compound & symmetry & case & functional & volume [Å³ per atom] & lab value \\
\hline
GeSiS₄ & P-4m2 & - & LDA & 20.4 & - \\
low clinoenstatite magnesium metasilicate & - & ε_biax = -1.6% in the (010) plane & PBEsol & 10.2 & unstrained MgSiO3 (P21/c): volume 10.45 Å³/atom (diffraction) \\